Calculated properties

Formula & Symmetry & Case & Functional & Atomic volume [A^3/atom] & expt. \\
\hline
orthorhombic ordered Zn0.5Hg0.5S0.5Se0.5 & Pmm2 & (001) biaxial strain, ε = -3% & SCAN & 23.4 & - \\
monoclinic RuFeTe4 & P2/m & uniaxial strain ε = -1% along [010] & PBEsol & 21.4 & - \\
tetragonal Sr2ZrNbO6 & I4/m & - & PBE & 13.8 & - \\
trigonal ordered AlTe0.5Se0.25S0.25 & P3m1 & (0001) biaxial strain, ε = -1.6% & PBE+D3(BJ) & 26.0 & - \\
stannite Cu2CdSnSe4 & I-42m & (001) biaxial strain, ε = +2% & CHGNet 0.3.0 (machine-learned potential) & 25.5 & unstrained Cu2CdSnSe4 (I-42m): volume 24.26 Å³/atom (diffraction) \\
wurtzite HgTe & P6_3mc & (11-20) biaxial strain, ε = +2.4% & r2SCAN & 36.4 & unstrained HgTe (F-43m): volume 34.01 Å³/atom (diffraction) \\
Sr2RuO2S2 & I4/mmm & -0.75% biaxial strain in the (110) plane & PBEsol & 16.8 & - \\
fluorite-type ScH2 & - & - & rev-vdW-DF2 & 9.0 & volume 9.12 Å³/atom (diffraction) \\
orthorhombic TaWMo2P4 & Amm2 & (001) biaxial strain, ε = +2% & PET-OMat-S (machine-learned potential) & 15.3 & - \\
trigonal Ga3As2Sb & P3m1 & - & r2SCAN & 24.8 & - \\
zincblende Si0.5Ge0.5 & F-43m & (001) biaxial strain, ε = +1.5% & GFN1-xTB (tight binding) & 23.5 & - \\
monoclinic ordered PdGe0.25Si0.75 & Pm & - & PBE & 15.4 & - \\
tetragonal Ga2BAsSb2 & I-4m2 & - & PET-MAD-S 1.6 (machine-learned potential) & 19.5 & - \\
GeSc2SeTe3 & Imm2 & -1.5% uniaxial strain along [010] & PET-OMAD-S+D3(BJ) (machine-learned potential) & 25.1 & - \\
tetragonal GeS2 & P4_2/nmc & (001) biaxial strain, ε = -1.5% & PBE+D3(BJ) & 21.5 & unstrained GeS2 (I-42d): volume 22.88 Å³/atom (diffraction) \\
hexagonal Ni3CuBi2 & P-6m2 & - & MACE-MPA-0 (machine-learned potential) & 16.4 & - \\
hexagonal TiSiC2 & P6_3mc & (0001) biaxial strain, ε = -1.5% & PBEsol & 11.4 & - \\
CuScF4 & R-3m & - & PBEsol & 11.5 & - \\
trigonal ordered Mg0.25Zn0.75O & P3m1 & - & PBEsol & 11.9 & - \\
Cs2BaGeI6 & P4/mmm & at 1.5 GPa & PET-OMat-S+D3(BJ) (machine-learned potential) & 47.1 & - \\
orthorhombic Cd3SbAs & Cmme & - & PET-MAD-S 1.6 (machine-learned potential) & 27.9 & - \\
Li2Nb2O3Se3 & R3 & - & PBEsol & 15.9 & - \\
orthorhombic Sr2Ti2O3Se3 & Cmmm & - & PBE & 18.7 & - \\
tetragonal TiTaNbCo9 & P4mm & (001) biaxial strain, ε = +1.6% & PET-OMAD-S (machine-learned potential) & 11.5 & - \\